DFT results

Crystal, Symmetry, Case, Theory, Remark, Result, expt.
TiAl7, Fm-3m, -, PET-OMat-S (machine-learned potential), -, E_form -0.16 eV atom⁻¹, -
Al3Co5, No. 229, -, OFR2, -, average volume per atom 11.1 Å³ per atom, -
NbInO4, No. 63, -, r2SCAN+D3(BJ), -, E_form -2.38 eV atom⁻¹, -
Ba3Y2S6, I4/mmm, -, HSE06, -, calculated Eg^dir 2.570 eV, -
NbAgRb2O4, No. 121, in the unit cell of Rb2KNbO4, LDA, -, calculated Eg^dir 1.929 eV, -
Pd2ScMg2, No. 12, -, r2SCAN, without LO-TO splitting, highest-frequency Γ mode without LO–TO splitting 280 1/cm, -
TaV3Zn2C2, P3m1, -, HISS, -, electronic density of states near the Fermi level (within about 0.2 eV) 0.158 states/eV per atom, -
NiV5, No. 10, biaxially strained by +1% in the (001) plane, optB86b-vdW, -, electronic density of states near the Fermi level (within about 0.2 eV) 1.264 states/eV per atom, -
Ni4VNb3, No. 107, -, PET-OMat-S (machine-learned potential), -, average volume per atom 14.1 Å³ per atom, -
Zn4SSeTe2, No. 38, -, r2SCAN, -, E_form -0.69 eV atom⁻¹, -
Al4P3Sb, No. 121, -, PET-OMat-S (machine-learned potential), -, E_form -0.47 eV atom⁻¹, -
Pb2Sr6SO, No. 225, -, HSE06, doubtful: the gap is so narrow that the bands may be inverted, conduction-band effective mass 0.06 m0, -
SnSrTeO6, No. 149, -, HSE06, -, calculated band gap 4.69 eV, -
GaInTeS5, No. 1, -, HSE06, without LO-TO splitting, highest-frequency Γ mode without LO–TO splitting 391 1/cm, -
MgCu2SiTe4, No. 82, -, rMGGAC, -, calculated band gap 1.10 eV, -
tetradymite-type Sb2SeTe2, No. 166, -, sX-LDA, -, average volume per atom 28.9 Å³ per atom, "volume = 30.32 Å³/atom (302 K, diffraction)"